Computed values

## Sc3Ru2Ga in P4/mmm
r2SCAN results
density of states within about 0.2 eV of the Fermi energy: 0.465 states/eV per atom

## Ag8Pb in I4/mmm
PET-OMat-S (machine-learned potential) results
E_form: 0.03 eV atom⁻¹

## Cr11Si5 in Pm-3m
LDA results
remark: doubtful: it includes the strain energy of another functional's geometry
E_form: -0.09 eV atom⁻¹

## TiIr in Pm-3m, at 4 GPa
AM05 results
remark: doubtful
mean carrier speed at the Fermi energy: 2.976 10⁵ m/s

## Co3Ir2Si5 in C2/m
r2SCAN results
volume: 11.9 Å^3/atom

## EuNiPb3 in I4mm
BEEF-vdW results
density of states within about 0.2 eV of the Fermi energy: 0.451 states/eV per atom
near-EF spin polarization: 14.25 %
maximum spin magnetic moment on a single atom: 6.656 μ_B

## C22H10Cl4N2 in P-1, at 1 GPa
r2SCAN+D3(BJ) results
remark: doubtful
hole effective mass (harmonic mean over directions): 1.975 m_0

## UPd2Ge2 in I4/mmm
LDA results
density of states within about 0.4 eV of the Fermi energy: 1.652 states/eV per atom
maximum spin magnetic moment on a single atom: 1.950 μ_B
experiment: ordered moment = 1.97 μB (powder, for U, 4.2 K, neutron diffraction)

## C36H30Te6 in P-1
rVV10 results
E_form: 0.05 eV atom⁻¹

## Sn3Ge12Si in R3m, -0.8% biaxial strain in the (0001) plane
r2SCAN results
unit cell dimension a: 4.102 Å
c-axis length: 81.03 Å
density ρ: 5.298 g/cm³
average nearest-neighbor distance ⟨dNN⟩: 2.483 Å
shortest Si nearest-neighbour distance: 2.397 Å
longest Si–neighbour distance in the first coordination sphere: 2.548 Å

## Cd2Sn2STe3 in P4mm
r2SCAN results
density ρ: 6.206 g/cm³
average nearest-neighbor distance ⟨dNN⟩: 2.873 Å
unit cell dimension a: 4.247 Å
c-axis length: 13.01 Å
average Cd-site bond length (6 nearest neighbors): 3.129 Å

## Ti2PSb in P63/mmc, +2% uniaxial strain along [11-20]
HSE06 results
density of states within about 0.2 eV of the Fermi energy: 0.282 states/eV per atom
strain energy Es: 3.248 meV per atom
uniaxial stress (tension positive): 2.967 GPa